Calculated properties

CaLuAlO4 in Pnma, orthorhombic by an estimate of Ce³⁺'s light (r²SCAN+U ΔSCF and a learned potential's force constants, scaled to measurement) -> estimated energy of Ce³⁺'s 5d-4f emission 2.01 eV
KGdO2 in R-3m, rhombohedral by an estimate of Ce³⁺'s light (PBEsol ΔSCF and a learned potential's force constants, scaled to measurement) -> estimated energy of Ce³⁺'s 5d-4f emission 2.27 eV
LiBaAl3N4 in P-1, triclinic by an estimate of Ce³⁺'s light (PBEsol ΔSCF and a learned potential's force constants, scaled to measurement) -> estimated energy of Ce³⁺'s 5d-4f emission 2.36 eV
Ba2LuScH2O4 in P3121 by an estimate of Ce³⁺'s light (r²SCAN+U ΔSCF and a learned potential's force constants, scaled to measurement) -> estimated energy of Ce³⁺'s 5d-4f emission 1.64 eV
Ba3Y2F12 in P4/mbm, tetragonal by an estimate of Ce³⁺'s light (PBEsol ΔSCF and a learned potential's force constants, scaled to measurement) -> estimated energy of Ce³⁺'s 5d-4f emission 3.99 eV
KBaLaSiO5 in Ima2, orthorhombic by an estimate of Ce³⁺'s light (r²SCAN+U ΔSCF and a learned potential's force constants, scaled to measurement) -> estimated energy of Ce³⁺'s 5d-4f emission 2.42 eV
GdSiO3 in P21/c, monoclinic by an estimate of Ce³⁺'s light (PBEsol ΔSCF and a learned potential's force constants, scaled to measurement) -> estimated energy of Ce³⁺'s 5d-4f emission 3.27 eV
orthorhombic LaYO3 in Pnma, orthorhombic by an estimate of Ce³⁺'s light (r²SCAN+U ΔSCF and a learned potential's force constants, scaled to measurement) -> estimated energy of Ce³⁺'s 5d-4f emission 3.46 eV
Li4Sr4Ga3AlN8 in Pm, monoclinic by an estimate of Ce³⁺'s light (r²SCAN+U ΔSCF and a learned potential's force constants, scaled to measurement) -> estimated energy of Ce³⁺'s 5d-4f emission 2.02 eV
LiBaMgGaSiN4 in I-4 by an estimate of Ce³⁺'s light (r²SCAN+U ΔSCF and a learned potential's force constants, scaled to measurement) -> estimated energy of Ce³⁺'s 5d-4f emission 1.88 eV
Li4Sr3CaGa3AlN8 in Pm, monoclinic by an estimate of Ce³⁺'s light (r²SCAN+U ΔSCF and a learned potential's force constants, scaled to measurement) -> estimated energy of Ce³⁺'s 5d-4f emission 1.98 eV
SrMg2Al2N4 in P4/m, tetragonal by an estimate of Ce³⁺'s light (PBEsol ΔSCF and a learned potential's force constants, scaled to measurement) -> estimated energy of Ce³⁺'s 5d-4f emission 2.12 eV
RbGdO2 in R-3m, rhombohedral by an estimate of Ce³⁺'s light (PBEsol ΔSCF and a learned potential's force constants, scaled to measurement) -> estimated energy of Ce³⁺'s 5d-4f emission 2.09 eV
Li3SrCaPN4 in P21, monoclinic, site: Sr by an estimate of Ce³⁺'s light (r²SCAN+U ΔSCF and a learned potential's force constants, scaled to measurement) -> estimated energy of Ce³⁺'s 5d-4f emission 2.15 eV
Gd3Al4Si2O4N7 in P4bm by an estimate of Ce³⁺'s light (PBEsol ΔSCF and a learned potential's force constants, scaled to measurement) -> estimated energy of Ce³⁺'s 5d-4f emission 2.26 eV
Li4Ca3Si2N6 in P-1, triclinic by an estimate of Ce³⁺'s light (r²SCAN+U ΔSCF and a learned potential's force constants, scaled to measurement) -> estimated energy of Ce³⁺'s 5d-4f emission 1.35 eV
Li2SrSiO4 in P3121, trigonal by an estimate of Ce³⁺'s light (r²SCAN+U ΔSCF and a learned potential's force constants, scaled to measurement) -> estimated energy of Ce³⁺'s 5d-4f emission 3.09 eV
Y2Si2O7 in P21/m, monoclinic by an estimate of Ce³⁺'s light (PBEsol ΔSCF and a learned potential's force constants, scaled to measurement) -> estimated energy of Ce³⁺'s 5d-4f emission 3.45 eV
CaMgW2O8 in P21/c, monoclinic by an estimate of Ce³⁺'s light (r²SCAN+U ΔSCF and a learned potential's force constants, scaled to measurement) -> estimated energy of Ce³⁺'s 5d-4f emission 3.12 eV
CaAlO(BO3) in Ccc2, orthorhombic by an estimate of Ce³⁺'s light (PBEsol ΔSCF and a learned potential's force constants, scaled to measurement) -> estimated energy of Ce³⁺'s 5d-4f emission 3.53 eV
LaAlBr6 in P-1, triclinic by an estimate of Ce³⁺'s light (PBEsol ΔSCF and a learned potential's force constants, scaled to measurement) -> estimated energy of Ce³⁺'s 5d-4f emission 3.40 eV
Ca3Ta4O12F2 in R-3m, rhombohedral by an estimate of Ce³⁺'s light (r²SCAN+U ΔSCF and a learned potential's force constants, scaled to measurement) -> estimated energy of Ce³⁺'s 5d-4f emission 3.38 eV
monticellite (CaMgSiO4) by an estimate of Ce³⁺'s light (PBEsol ΔSCF and a learned potential's force constants, scaled to measurement) -> estimated energy of Ce³⁺'s 5d-4f emission 3.19 eV
BaLuGaO4 in Pnma by an estimate of Ce³⁺'s light (r²SCAN+U ΔSCF and a learned potential's force constants, scaled to measurement) -> estimated energy of Ce³⁺'s 5d-4f emission 2.14 eV
Gd2MgB4O10 in P21/c, monoclinic by an estimate of Ce³⁺'s light (r²SCAN+U ΔSCF and a learned potential's force constants, scaled to measurement) -> estimated energy of Ce³⁺'s 5d-4f emission 3.13 eV
trigonal YOF by an estimate of Ce³⁺'s light (r²SCAN+U ΔSCF and a learned potential's force constants, scaled to measurement) -> estimated energy of Ce³⁺'s 5d-4f emission 3.19 eV
Lu2SCl4 in P-1 by an estimate of Ce³⁺'s light (r²SCAN+U ΔSCF and a learned potential's force constants, scaled to measurement) -> estimated energy of Ce³⁺'s 5d-4f emission 3.03 eV
Y2Si3O3N4 melilite by an estimate of Ce³⁺'s light (PBEsol ΔSCF and a learned potential's force constants, scaled to measurement) -> estimated energy of Ce³⁺'s 5d-4f emission 2.64 eV
CaAl2SiO6 in P21/c, monoclinic by an estimate of Ce³⁺'s light (r²SCAN+U ΔSCF and a learned potential's force constants, scaled to measurement) -> estimated energy of Ce³⁺'s 5d-4f emission 3.25 eV
LiSrCaMg2AlN4 in P21/m by an estimate of Ce³⁺'s light (r²SCAN+U ΔSCF and a learned potential's force constants, scaled to measurement) -> estimated energy of Ce³⁺'s 5d-4f emission 1.70 eV
Cs2KGdH6 in Fm-3m by an estimate of Ce³⁺'s light (r²SCAN+U ΔSCF and a learned potential's force constants, scaled to measurement) -> estimated energy of Ce³⁺'s 5d-4f emission 1.93 eV
LiGd2SiB3O10 in P-1, triclinic by an estimate of Ce³⁺'s light (r²SCAN+U ΔSCF and a learned potential's force constants, scaled to measurement) -> estimated energy of Ce³⁺'s 5d-4f emission 3.24 eV